DFT results

GaHO2 [No. 198] by HSE06@PBE → calculated band gap 4.4 eV [experiment: GaHO2 (Pnma): band gap = 4.9 eV (nanostructure, UV-vis absorption)]
YNbCoAu [Amm2], at 6 GPa by r²SCAN → a-axis lattice constant 4.057 Å, b lattice parameter 3.291 Å, lattice parameter c 10.73 Å, density 10.14 g/cm^3, mean nearest-neighbour distance 2.630 Å
AlGa5N6 [No. 8] by SevenNet-l3i5 (machine-learned potential) → Hill shear modulus 97.46 GPa, Hill Young's modulus E_H 246.8 GPa, Voigt-Reuss-Hill Poisson ratio ν_VRH 0.266, Vickers hardness (empirical model) 14.72 GPa, longitudinal sound velocity v_l (polycrystalline) 7.449 km/s, aggregate shear-wave velocity V_S 4.205 km/s
MoReS4, 2D form, at the lattice parameters of MoReSe4 by PW91 → density of electronic states g(E) within roughly 0.2 eV on either side of the Fermi level 0.458 states/eV per atom